Simulation summary

compound, symmetry, system, functional, result, experiment
rhombohedral SrCa₂WO₆, R3, compare: mixture, DFT-PBEsol, V_0 (PBEsol) 13.40 A^3/atom; E_form at the PBEsol level -2.866 eV/atom, -
hexagonal BaBeSi, P6₃/mmc, compare: mixture, DFT-PBEsol, V_0 (PBEsol) 23.31 A^3/atom; E_form at the PBEsol level -0.190 eV/atom, -
hexagonal LiCaBO₃, P6₃/m, compare: elements, DFT-PBEsol, V_0 (PBEsol) 11.30 A^3/atom; E_form at the PBEsol level -2.690 eV/atom, LiCaBO3 (Pbca): volume 10.30 Å³/atom (diffraction)
tetragonal BiCuOTe, P4/nmm, compare: mixture, DFT-PBEsol, V_0 (PBEsol) 19.01 A^3/atom; E_form at the PBEsol level -0.580 eV/atom, -
Mg3TeSe2, R3m, compare: mixture, DFT-PBEsol, V_0 (PBEsol) 28.42 A^3/atom; E_form at the PBEsol level -1.067 eV/atom, -
orthorhombic Ba₂InO₂N, Cmc2₁, compare: mixture, DFT-PBEsol, V_0 (PBEsol) 18.20 A^3/atom; E_form at the PBEsol level -1.651 eV/atom, -
monoclinic Tl₂PbCdSe₄, C2, compare: mixture, DFT-PBEsol, V_0 (PBEsol) 26.37 A^3/atom; E_form at the PBEsol level -0.342 eV/atom, -
hexagonal ordered W₀.₈Mo₀.₂C, P6̄m2, compare: mixture, DFT-PBEsol, V_0 (PBEsol) 10.26 A^3/atom; E_form at the PBEsol level -0.231 eV/atom, -
tetragonal BeCN₂, I4̄m2, compare: structure, DFT-PBEsol, V_0 (PBEsol) 9.40 A^3/atom; E_form at the PBEsol level -0.488 eV/atom, -
rhombohedral Y₂BiAs, R3̄m, compare: mixture, DFT-PBEsol, V_0 (PBEsol) 26.83 A^3/atom; E_form at the PBEsol level -1.259 eV/atom, -
tetragonal La₂Be₂TiO₇, P4̄2₁m, compare: mixture, DFT-PBEsol, V_0 (PBEsol) 12.21 A^3/atom; E_form at the PBEsol level -3.212 eV/atom, -
GeF2, P212121, compare: mixture, DFT-PBEsol, V_0 (PBEsol) 16.34 A^3/atom; E_form at the PBEsol level -2.065 eV/atom, "volume 16.73 Å³/atom (diffraction), formation enthalpy -157.35 kcal/mol (298 K)"
lambda-MnO₂, -, compare: structure, DFT-PBEsol, V_0 (PBEsol) 10.71 A^3/atom; E_form at the PBEsol level -1.641 eV/atom; maximum local magnetic moment (PBEsol) 2.46 μ_B, "MnO2 (P42/mnm): volume 9.24 Å³/atom (diffraction); MnO2 (pyrolusite, P42/mnm): formation enthalpy -520.03 kJ/mol (298 K)"
triclinic Cu₃MoO₆, P1, compare: mixture, DFT-PBEsol, V_0 (PBEsol) 10.86 A^3/atom; E_form at the PBEsol level -1.050 eV/atom; maximum local magnetic moment (PBEsol) 0.35 μ_B, -
rhombohedral MgNiF₆, R3̄, compare: mixture, DFT-PBEsol, V_0 (PBEsol) 11.17 A^3/atom; E_form at the PBEsol level -2.210 eV/atom, -
trigonal LaOsI, P3̄m1, compare: mixture, DFT-PBEsol, V_0 (PBEsol) 31.41 A^3/atom; E_form at the PBEsol level -0.735 eV/atom, -